Simulation summary

crystal	space group	system	functional	remark	atomic volume [A^3/atom]	expt.
nickel oxide	I4/mmm, tetragonal	parallel spins	r²SCAN+rVV10	doubtful	9.1	NiO (Fm-3m): volume = 9.11 Å³/atom (diffraction)
LaNi<sub>4</sub>Al<sub>3</sub>	R-3m, rhombohedral	-	PET-OMat-S (machine-learned potential)	-	15.2	-
Mg<sub>3</sub>Y<sub>2</sub>O<sub>6</sub>	R3m, rhombohedral	-	DFT (r2SCAN)	-	13.6	-
AgGaSO	P1, triclinic	P1-type order, 60% pairs of dissimilar atoms	DFT-PBEsol	doubtful: a label or description may not fit the structure that was computed	16.7	-
FePb	P6/mmm, hexagonal	parallel spins	DFT (r2SCAN)	-	20.6	-
In<sub>3</sub>GaO	Pm-3m, cubic	-	DFT (r2SCAN)	-	21.6	-
La<sub>2</sub>Y<sub>2</sub>PtCu<sub>3</sub>	Cm, monoclinic	-	MACE-MPA-0 (machine-learned potential)	-	23.7	-
LiZn2ScO4	Aem2	-	DFT-PBEsol	-	12.0	-
Hf<sub>4</sub>Pd<sub>2</sub>AgAu<sub>5</sub>	I4mm, tetragonal	I4mm-type order, 40% pairs of dissimilar atoms	DFT (r2SCAN)	-	17.9	-
Se<sub>2</sub>I	C2/m, monoclinic	-	rev-vdW-DF2	-	31.0	-
C6H8I2N2Ni	P2/c	-	rVV10	-	13.7	-
Cu6Pb	R-3m	-	DFT (r2SCAN)	-	13.9	-
MgScInSiO<sub>6</sub>	R3, rhombohedral	-	BEEF-vdW	-	10.6	-
germanium selenide	Pmma, orthorhombic	-	r²SCAN+rVV10	-	28.7	GeSe (Pnma): volume = 22.57 Å³/atom (diffraction)
Rh<sub>3</sub>Cu<sub>2</sub>	R-3m, rhombohedral	-	DFT-PBEsol	-	12.8	-
SrIrCo	Imma, orthorhombic	-	SevenNet-0 (machine-learned potential)	-	18.3	-
Bi2Te3-type indium(III) telluride	R-3m, rhombohedral	+1.5% strain applied along the [11-20] axis	rVV10	-	32.4	unstrained In2Te3 (F-43m): volume = 35.18 Å³/atom (diffraction)
In<sub>3</sub>GaSe<sub>3</sub>S	Cm, monoclinic	biaxially strained by +1% in the (100) plane	MACE-MPA-0+D3(BJ) (machine-learned potential)	-	28.5	-
rock-salt SnS	Fm-3m	at 1.5 GPa	MACE-MPA-0 (machine-learned potential)	-	24.5	SnS (Fm-3m) at ambient pressure: volume = 24.39 Å³/atom (diffraction)
Cr<sub>2</sub>PdTe<sub>6</sub>	P-31m, trigonal	-0.5% strain applied along the [11-20] axis	rev-vdW-DF2	-	25.2	-
Ir<sub>3</sub>B<sub>2</sub>	Imma, orthorhombic	-	DFT-PBEsol	-	11.6	-
Mg<sub>2</sub>ScAu<sub>2</sub>Ga<sub>2</sub>	R-3m, rhombohedral	-	DFT-PBEsol	-	18.4	-
ZrTiSe<sub>2</sub>Te<sub>2</sub>	P3m1, trigonal	at p = 4.5 GPa	rev-vdW-DF2	-	23.4	-
KGdTe2	R-3m	-	MACE-MPA-0 (machine-learned potential)	-	37.0	volume = 35.66 Å³/atom (diffraction)
manganese mononitride	I4/mmm, tetragonal	biaxially strained by -2% in the (100) plane	DFT (r2SCAN)	-	8.9	-
Sn2Pb7Si	Cm	at 2 GPa	DFT (r2SCAN)	-	36.0	-
Mn<sub>3</sub>Co<sub>4</sub>Ge	Cmcm, orthorhombic	-	DFT-PBEsol	doubtful: it relaxed to a cell whose proportions differ from the given one's by over 8%	11.2	-
beta-cristobalite silica	I-42d, tetragonal	biaxially strained by +1.2% in the (100) plane	SCAN+rVV10	-	15.0	unstrained SiO2 (P3121): volume = 12.58 Å³/atom (diffraction)
WGa<sub>8</sub>	I4/mmm, tetragonal	-	HSEsol	-	16.1	-
Ag<sub>2</sub>GeSiTe<sub>4</sub>	Fmm2, orthorhombic	-	DFT-PBEsol	-	29.4	-
cadmium metastannate	R-3, rhombohedral	at p = 10 GPa	vdW-DF2	-	13.3	-
Ca<sub>2</sub>ReRh<sub>3</sub>	R-3m, rhombohedral	-	PET-OMat-S (machine-learned potential)	-	18.3	-